revPBE run on Pb2SSe (R-3m, rhombohedral), V_Pb (q = 0), supercell size: 28 atoms finished: theoretical widest gap near the Fermi level = 0.607 eV, theoretical gap between filled and empty levels = 0.000 eV; vs measured: undoped PbS0.5Se0.5 (alloy, Fm-3m): band gap = 0.33 eV (300 K)
rev-vdW-DF2 run on WSSe (P3m1, trigonal), As_S (site 1 of 4), 1 out of 16 (remark: doubtful) finished: theoretical widest gap near the Fermi level = 0.534 eV; vs measured: WSSe (P3m1): optical gap = 1.9 eV (film, 1 layer, 0 K, photoluminescence)
DFT-PBEsol run on alpha-germanium(IV) nitride, H_i (q = 0), supercell size: 28 atoms finished: theoretical widest gap near the Fermi level = 1.992 eV, theoretical gap between filled and empty levels = 0.000 eV
DFT (LDA) run on Zn4S3Se (P3m1, trigonal) finished: theoretical widest gap near the Fermi level = 1.585 eV, theoretical gap between filled and empty levels = 1.585 eV